| Formula | Space group | Case | Theory | Remark | Result | lab value |
|---|---|---|---|---|---|---|
| W | Fm-3m | - | WC | - | density of states at the Fermi level 1.371 states/eV per atom | - |
| delta′-NbN | P6_3/mmc, #194 | initialized in the P63/mmc phase | AM05 | - | density of states at the Fermi level 0.202 states/eV per atom; mean Fermi velocity 4.661 10⁵ m/s | - |
| FeSrO2 | P4/mmm, #123 | - | PW91 | - | density of states at the Fermi level 0.933 states/eV per atom; mean Fermi velocity 1.538 10⁵ m/s; spin polarisation near the Fermi level -99.88 %; largest spin moment on one atom 3.557 μB | ordered moment = 3.6 μB (for Fe, 10 K, neutron powder diffraction) |
| ordered Sn0.5Ge0.5 | P6_3mc, #186 | - | DFT-PBEsol | - | density of states at the Fermi level 0.026 states/eV per atom; shear modulus (Hill average) 31.63 GPa; Young's modulus (Hill average) 79.15 GPa; energy relative to the C2/m structure -40.03 meV/atom | - |
| NbSiC2 | P-4m2, #115 | - | rVV10 | - | density of states at the Fermi level 0.672 states/eV per atom; mean Fermi velocity 3.375 10⁵ m/s | - |
| WMnSb2 | P-3m1, #164 | - | DFT-PBEsol | - | density of states at the Fermi level 1.147 states/eV per atom; largest spin moment on one atom 3.098 μB | - |
| Ta2GeC | P3m1, #156 | - | r2SCAN+SOC | - | density of states at the Fermi level 0.412 states/eV per atom; mean Fermi velocity 4.142 10⁵ m/s | - |
| LaMg7 | P4/mmm, #123 | under biaxial strain of +2% in the (001) plane | DFT (LDA) | - | density of states at the Fermi level 0.573 states/eV per atom | - |
| RuCoNi | I4mm | - | DFT-PBE | - | density of states at the Fermi level 1.391 states/eV per atom; mean Fermi velocity 3.174 10⁵ m/s; spin polarisation near the Fermi level -2.92 %; largest spin moment on one atom 1.153 μB | - |
| body-centered cubic Ge | Im-3m, #229 | under 0.5 GPa | SCAN | - | density of states at the Fermi level 0.462 states/eV per atom; mean Fermi velocity 17.12 10⁵ m/s | - |
| Pd2HgAg | C2/m | -2% biaxial strain in the (010) plane | DFT-PBE | - | density of states at the Fermi level 0.468 states/eV per atom; energy relative to the unstrained cell 6.768 meV/atom; mean in-plane stress, positive in tension -2.803 GPa | - |
| ordered Cs0.5Rb0.5Fe2As2 | Cmmm, #65 | under biaxial strain of -3.6% in the (100) plane | DFT (LDA) | - | density of states at the Fermi level 0.882 states/eV per atom; spin polarisation near the Fermi level -71.01 %; largest spin moment on one atom 0.989 μB | - |
| VRuO4 | Cmmm | +1.2% uniaxial strain along [001] | vdW-DF-cx | - | density of states at the Fermi level 0.647 states/eV per atom; energy relative to the unstrained cell 1.279 meV/atom; uniaxial stress, positive in tension 2.735 GPa | - |
| PtSeTe | P3m1, #156 | under 2 GPa | LDA (VWN) | - | density of states at the Fermi level 0.357 states/eV per atom | - |
| GaP | I4mm, #107 | under 1.5 GPa | rVV10 | - | density of states at the Fermi level 0.398 states/eV per atom; mean Fermi velocity 7.817 10⁵ m/s | - |
| Zr3TiSiAl3 | Pm, #6 | - | DFT-PBEsol | doubtful | density of states at the Fermi level 0.613 states/eV per atom | - |